Simulation summary

When a substitutional lithium impurity at the cobalt site (next to 3 B) in cubic B6Co23 in Fm-3m, #225 (1 in 23) is calculated with r2SCAN+rVV10, the D(E) averaged from about 0.4 eV below to about 0.4 eV above E_F is 0.857 states/eV per atom, the spin polarization around the Fermi energy is -60.38 %, the total magnetic moment per cell is 33.33 μB and the maximum site-projected spin moment is 2.248 μB.

We ran PBEsol on D019 GeMn3 and found that its D(E) averaged from about 0.4 eV below to about 0.4 eV above E_F is 1.227 states/eV per atom, its spin polarization around the Fermi energy is 40.02 % and its maximum site-projected spin moment is 1.460 μB. In the lab, it shows an ordered moment of 2.2 μB (hexagonal, breathing kagome, for Mn, 10 K, polarized neutron diffraction).

When a neutral tungsten-on-titanium antisite in tetragonal TaTiW2 in P4mm, #99 (32-atom cell, from the pure elements) is calculated with PBEsol, the ΔE_f is -0.52 eV.

We ran MS-B86bl on an orthorhombic CuFePd3(110) slab in Cmcm, #63 (7.6 Å film) and found that its work function is 4.38 eV.

We ran PBEsol+U on tetragonal ClIO2Pu2 in P4mm, #99 (remark: doubtful) and found that its D(E) averaged from about 0.4 eV below to about 0.4 eV above E_F is 0.438 states/eV per atom and its spin polarization around the Fermi energy is 100 %.

We ran SevenNet-0 (machine-learned potential) on Sb substituting for Sn in SrMg6Sn2 in P4/mmm (1 in 8) and found that its substitution energy is -0.46 eV.

We ran r2SCAN on a cubic AuSn(110) slab in Pm-3m, #221 (14.8 Å film) and found that its specific surface energy is 0.39 J/m².

When a neutral Al vacancy in ScInAl in P-6m2 (36-atom cell) is calculated with r2SCAN, the maximum host-atom displacement is 0.278 Å.